Computed values

Crystal; Space group; Case; Functional; Remark; Result; measured
ordered CdS0.5Se0.25Te0.25; I-42m, no. 121; -; GGA-PBEsol; -; "energy relative to the P-4m2 order -4.008 meV/atom; hole mass (harmonic mean over directions) 0.185 m_e"; -
strontium palladium phosphide (SrPdP); P63/mmc, no. 194; -; GGA-PBEsol; without LO-TO splitting; top optical phonon 317 cm-1; -
GeMg4O5; I4/mmm, no. 139; at 20 GPa; HLE17; -; "reflectance at 589 nm 13.94 %; refractive index at 193 nm 1.918; extinction coefficient at 193 nm 0.333"; -
In2BSbAs2; Imm2, no. 44; -; SevenNet-l3i5 (machine-learned potential); -; energy of formation 0.1 eV/atom; -
HfTiN2O; I4mm, no. 107; -; HSE06; -; "lattice constant a 3.862 Å; lattice constant c 10.39 Å; density 5.797 g/cm³; mean distance to the nearest neighbour 1.918 Å"; -
ordered RuPSe0.5S0.5; P-1, no. 2; P-1 order with 57% unlike pairs; HSE06; -; energy relative to the P-1 order with 36% unlike pairs 5.144 meV/atom; -
Cd5Be3S7Te; Cm, no. 8; -; HSE06; -; "onset of strong absorption (10 per μm) 3.951 eV; reflectance at 589 nm 17.18 %; refractive index at 589 nm 2.416; extinction coefficient at 589 nm 0.000; refractive index at 193 nm 2.582; extinction coefficient at 193 nm 1.427"; -
In2B2Sb3As; P3m1, no. 156; -; OFR2; -; density of states within about 0.2 eV of the Fermi level 0.180 states/eV per atom; -
lead zirconium titanium oxide (PbZrTi2O7); P21/m, no. 11; -; GGA-PBEsol; -; hole mass (harmonic mean over directions) 1.800 m_e; -
TiCo2Al5 intermetallic; P2/m, no. 10; -; MACE-MPA-0 (machine-learned potential); -; "shear modulus (Hill average) 47.80 GPa; Young's modulus (Hill average) 127.9 GPa; Poisson's ratio (Hill average) 0.337; longitudinal speed of sound in a polycrystal 6.580 km/s; transverse speed of sound in a polycrystal 3.260 km/s; elastic Debye temperature 453.4 K"; -
lanthanum lithium cadmium arsenide (LaLiCdAs2); P3m1, no. 156; -; vdW-DF2; -; volume 26 Å³/atom; -
Ti6C3N2; C2/m; -2% biaxial strain in the (010) plane; SevenNet-l3i5 (machine-learned potential); -; "energy relative to the unstrained cell 12.49 meV/atom; mean in-plane stress, positive in tension -9.368 GPa"; -
magnesium palladium hydride (Mg2PdH4); I4/mmm, no. 139; -; PET-MAD-S 1.6 (machine-learned potential); -; bulk modulus 72 GPa; -
AlSF; Amm2, no. 38; -; HSE06+D3; -; theoretical band gap 4.0 eV; -
CdPb3S3Se; R3m, no. 160; -; SevenNet-l3i5 (machine-learned potential); -; volume 26 Å³/atom; -
Pt3SeS3Te2; P3m1, no. 156; -; r2SCAN+D3(BJ); -; "lattice constant a 3.750 Å; lattice constant c 15.33 Å; density 9.033 g/cm³; mean distance to the nearest neighbour 2.508 Å"; -
ordered Hf3.5Zr0.5CN; Pmm2, no. 25; -; r²SCAN; -; "density 12.16 g/cm³; mean distance to the nearest neighbour 2.245 Å; lattice constant a 3.301 Å; lattice constant b 7.578 Å; lattice constant c 7.606 Å; mean distance from the Zr site to its 3 nearest neighbours 2.284 Å"; -
wolframite-type gallium tantalate; P2/c, no. 13; +2% biaxial strain in the (010) plane; vdW-DF3-opt2; -; theoretical band gap 3.3 eV; unstrained GaTaO4 (P2/c): band gap = 4.61 eV (powder, diffuse reflectance)
ordered Zr0.5Ti0.5SnSe; P4mm, no. 99; -; GGA-PBEsol; -; lowest optical phonon at the zone centre (negative if imaginary) 70.96 cm⁻¹; -
PdCu4Ag2In2 intermetallic; C2/m, no. 12; -; PET-OMat-S (machine-learned potential); -; lowest optical phonon at the zone centre (negative if imaginary) 59.41 cm⁻¹; -
LaCoSn6 intermetallic; P4/mmm, no. 123; at 1 GPa; r2SCAN+rVV10; -; volume 25 Å³/atom; -
NS2; P42nm, no. 102; at 2 GPa; r2SCAN+D3(BJ); -; theoretical band gap 1.3 eV; -
tantalum tungsten carbide (TaW2C2); R-3m, no. 166; -; r²SCAN; -; energy of formation -0.3 eV/atom; -
ordered Ga1.5Al0.5NP; Pm, no. 6; -; RPA@r2SCAN; -; energy of formation -0.5 eV/atom; -